DFT results

According to HSE06@PBE, a nanosheet of MoWTe<sub>4</sub> (under an in-plane biaxial strain of +2.4%) has a computed minimum vertical band gap of 1.453 eV.

According to DFT-LDA, TiSnPb<sub>2</sub>O<sub>6</sub> in #123 (P = 12 GPa) has a computed minimum vertical band gap of 1.728 eV.

According to r²SCAN+D3(BJ), Zn<sub>2</sub>GeSiN<sub>4</sub> in #7 (+1.5% (001) biaxial strain) has a computed minimum vertical band gap of 3.092 eV.

According to r²SCAN+rVV10, zinc-blende gallium arsenide in #216 has a computed minimum vertical band gap of 1.000 eV. Measurements on GaAs (F-43m) find a band gap of 1.35 eV (ZnS type, 298 K).

According to PBE0@PBE, LuGaO3 in P63/mmc has a computed minimum vertical band gap of 5.518 eV.

According to PBEsol+D3(BJ), Ge3Si3N8 in P-6 (-1.2% biaxial strain in the (0001) plane) has a computed minimum vertical band gap of 3.430 eV.

According to PBE+D3(BJ), GaB<sub>7</sub>N<sub>4</sub>P<sub>4</sub> in #25 (remark: doubtful: the gap is so narrow that the bands may be crossed or inverted) has a computed minimum vertical band gap of 0.406 eV.

According to HSE, a nanosheet of Sc<sub>2</sub>Sb<sub>2</sub>SeS<sub>3</sub>Te<sub>2</sub> has a computed minimum vertical band gap of 1.940 eV.

At the HSE06@PBE level, SnZn<sub>2</sub>GeO<sub>6</sub> in #146 (+2.25% (0001) biaxial strain) shows a computed minimum vertical band gap of 3.457 eV.

According to HSE06@PBE, cubic perovskite potassium magnesium fluoride in #221 has a computed minimum vertical band gap of 9.474 eV.

According to r²SCAN, TiSiO4 in P-6m2 has a computed minimum vertical band gap of 4.465 eV.

At the PBE0@PBE level, Cd<sub>3</sub>Se<sub>3</sub>O<sub>10</sub> in #4 (-4.5% (010) biaxial strain) shows a computed minimum vertical band gap of 5.749 eV. Measurements on unstrained Cd3Se3O10 (P21) find a band gap of 4.39 eV (298 K, UV-vis diffuse reflectance).

According to DFT-LDA, a sheet of PbI2 has a computed minimum vertical band gap of 2.800 eV.

According to DFT-LDA, MgCdBr<sub>2</sub>I<sub>2</sub> in #25 has a computed minimum vertical band gap of 2.116 eV.

At the GFN1-xTB (tight binding) level, SiGe in #156 (-0.75% (0001) biaxial strain) shows a computed minimum vertical band gap of 1.146 eV.

At the HSEsol level, B<sub>2</sub>NP in #156 shows a computed minimum vertical band gap of 1.803 eV.

According to rVV10, WMo3S3Te5 in Cm (+2.4% shear strain between [010] and [001]) has a computed minimum vertical band gap of 0.696 eV.

According to vdW-DF-C09, WO3 in Pm-3m (-3% uniaxial strain along [110]) has a computed minimum vertical band gap of 1.361 eV. Experimentally, unstrained WO3 (P21/c) has a smallest direct gap of 3.5 eV (direct optical gap, photoelectrochemical).

According to HSE06@PBE, Zr<sub>2</sub>LaNaO<sub>6</sub> in #225 (remark: doubtful) has a computed minimum vertical band gap of 4.710 eV.

According to DFT-LDA, Al<sub>2</sub>GaIn<sub>5</sub>N<sub>8</sub> in #8 has a computed minimum vertical band gap of 0.567 eV.

According to revPBE, Tl9Sb2AsS9 in P3m1 has a computed minimum vertical band gap of 1.558 eV.

According to DFT-LDA, W2SSeTe2 in P3m1, #156 (biaxially strained by +3% in the (0001) plane, cell otherwise fixed) (remark: doubtful: the gap is so narrow that the bands may be crossed or inverted) has a computed minimum vertical band gap of 0.890 eV.

At the GGA-PBEsol level, AlGaSc<sub>2</sub>N<sub>4</sub> in #156 (+0.8% (0001) biaxial strain) shows a computed minimum vertical band gap of 2.599 eV.

At the r²SCAN+D3(BJ) level, 1T-SnSe2 in P-3m1 shows a computed minimum vertical band gap of 1.511 eV. In the lab, SnSe2 (P-3m1) shows a smallest direct gap of 1.97 eV (CdI2 type, single crystal, 77 K, allowed direct transitions, optical absorption edge).

According to PBE0, InGaP2 in R3m (on the lattice of InGaAs2) has a computed minimum vertical band gap of 1.542 eV. In the lab, unstrained InGaP2 (R3m) shows a band gap of 1.8 eV (spontaneously ordered sample, approximate value).

According to B3LYP, Hf<sub>3</sub>ZrO<sub>8</sub> in #71 has a computed minimum vertical band gap of 5.726 eV.

According to HSE, WMoSe2Te2 in P3m1 (-0.75% uniaxial strain along [11-20]) has a computed minimum vertical band gap of 1.626 eV.

At the GGA-PBE level, VAlAg<sub>4</sub>O<sub>6</sub> in #22 shows a computed minimum vertical band gap of 0.211 eV.

According to HSE06@PBE, a nanosheet of MoWSe<sub>4</sub> has a computed minimum vertical band gap of 2.084 eV.

At the GW (G0W0@PBEsol) level, AlYN<sub>2</sub> in #156 shows a computed minimum vertical band gap of 3.431 eV.

At the optB88-vdW level, Cd5Hg3Te8 in Pm (remark: doubtful: the gap is so narrow that the bands may be crossed or inverted) shows a computed minimum vertical band gap of 0.076 eV.

At the GW (G0W0@PBE) level, Ge<sub>2</sub>Bi<sub>2</sub>Te<sub>5</sub> in #8 (-2.4% (001) biaxial strain) (remark: doubtful: the k-points may have missed a band edge, or a crossing of bands) shows a computed minimum vertical band gap of 0.433 eV.